Calculations on ThIn4C4 in I4/m with PBEsol yield a shear modulus (Hill average) of 54.80 GPa, a Young's modulus (Hill average) of 143.7 GPa, an elastic constant C11 of 205.4 GPa, an elastic constant C12 of 104.0 GPa and an elastic constant C13 of 56.59 GPa. With PET-OMat-S (machine-learned potential), we obtain for HfCdNSb in P3m1 a lowest optical phonon at the zone centre (negative if imaginary) of 52.29 cm⁻¹. Calculations on K2SnBr6 in Fm-3m (at 2 GPa) with HSE06@PBE yield a theoretical smallest direct gap of 1.737 eV. With PBE0@PBE, we obtain for Zn10SSe8Te in Cm (-1% biaxial strain in the (001) plane) a theoretical band gap of 2.66 eV. With PET-OMat-S (machine-learned potential), we obtain for ordered Mg₀.₄Zn₀.₆S₀.₈Se₀.₂ in R3m a volume of 22.0 Å³/atom. Calculations on niobium disulfide (NbS₂) in R3m (at a pressure of 8 GPa) with PBEsol (remark: doubtful: it includes the strain energy of another functional's geometry) yield an enthalpy relative to the trigonal prismatic (2H) structure of -13.88 meV/atom. Calculations on sodium lanthanum titanate (NaLaTi₂O₆) in P4/mmm with PBEsol yield a formation energy of -3.15 eV/atom. Calculations on β-Si3N4 in P63/m (started as P63) with r2SCAN yield an energy relative to the P63/m structure of 0.00 meV/atom. With optB88-vdW, we obtain for Al₃Sc₂BN₆ in P3m1 a hole mass (harmonic mean over directions) of 1.393 m_e. With LDA, we obtain for ordered GeS₀.₅Se₀.₅ in P2₁/m a volume of 20.4 Å³/atom. With SevenNet-0 (machine-learned potential), we obtain for ZrSn3C4 in P-43m (+0.5% uniaxial strain along [001]) a volume of 16.5 Å³/atom. With PBEsol, we obtain for orthorhombic lithium magnesium nitride a static dielectric constant of 11.4. Calculations on silica (SiO₂) in I4₁/amd (-1.6% strain applied along the [100] axis) with PBEsol yield an energy relative to the unstrained cell of 3.137 meV/atom and a uniaxial stress, positive in tension of -7.245 GPa. With PBE, we obtain for NaMoO3 in Pm-3m (remark: doubtful) a density of states within about 0.2 eV of the Fermi level of 0.219 states/eV per atom. With r2SCAN, we obtain for iron palladium (FePd) in R3̄m (biaxially strained by -3% in the (101̄0) plane) a density of states within about 0.2 eV of the Fermi level of 0.851 states/eV per atom, a mean Fermi velocity of 4.003 10⁵ m/s, a spin polarisation near the Fermi level of -70.02 % and a largest spin moment on one atom of 3.160 μB. In the lab, unstrained FePd (P4/mmm) shows an ordered moment of 2.9 μB (for Fe, neutron diffraction). With PBEsol, we obtain for lanthanum niobate (LaNbO₄) in I4₁/a (biaxially strained by +3% in the (001) plane) a volume of 14.3 Å³/atom. Experimentally, unstrained LaNbO4 (C2/c) has a volume of 13.85 Å³/atom (diffraction). Calculations on Al₁₂P₆BiSb₄As in Cm with PBEsol yield a mean distance from the Al site to its 4 nearest neighbours of 2.512 Å. With r2SCAN, we obtain for Nb₂CaPbO₆ in P4/mmm a density of states within about 0.2 eV of the Fermi level of 0.324 states/eV per atom. Calculations on ordered In₀.₅Ga₀.₅S in I222 with HSE06@PBE yield a theoretical band gap of 0.75 eV. Calculations on MgBe₃S₂Te₂ in R3m with MACE-MPA-0 (machine-learned potential) yield a volume of 21.1 Å³/atom. With PBEsol, we obtain for YScP2 in P4/mmm a formation energy of -1.56 eV/atom. Calculations on CdMgSn2O6 in R3 (+2.4% biaxial strain in the (11-20) plane, other dimensions held) with r2SCAN+D3(BJ) yield an electron effective mass of 0.23 m_e. With r2SCAN, we obtain for TlBiS2 in R-3m (at 1 GPa) a change in volume of -2.065 %. Calculations on TaTiSi₄ in F222 with PBE yield a formation energy of -0.52 eV/atom. Calculations on Si₂GeO₆ in C2 (biaxially strained by +3% in the (001) plane, cell otherwise fixed) with PET-MAD-S 1.6 (machine-learned potential) yield an energy relative to the unstrained cell of 6.442 meV/atom and a mean in-plane stress, positive in tension of 2.541 GPa. With MACE-MPA-0 (machine-learned potential), we obtain for BaPbZr2O6 in Pm a formation energy of -2.99 eV/atom. With GLLB-SC, we obtain for In2GaAlS6 in P-6m2 an electron effective mass of 0.18 m_e. With LDA, we obtain for PbScPCl₂ in P6̄m2 a lowest optical phonon at the zone centre (negative if imaginary) of -113.5 cm⁻¹. With PBEsol, we obtain for AlGa₂Sc₃N₆ in Cm (biaxially strained by +0.8% in the (100) plane) an electron effective mass of 0.31 m_e. Calculations on ordered Ba₁.₅Sr₀.₅CoO₃ in Cc with PBE+U yield a lattice constant a of 5.826 Å, a lattice constant b of 11.40 Å, a lattice constant c of 12.45 Å and a β of the conventional cell of 93.80 °. With LDA, we obtain for ordered Hf₀.₅Zr₀.₂₅Ti₀.₂₅Si in Pm (remark: doubtful: it includes the strain energy of another functional's geometry) a formation energy of -0.91 eV/atom. Calculations on TaMo in Cmmm with PBEsol yield a bulk modulus of 243 GPa.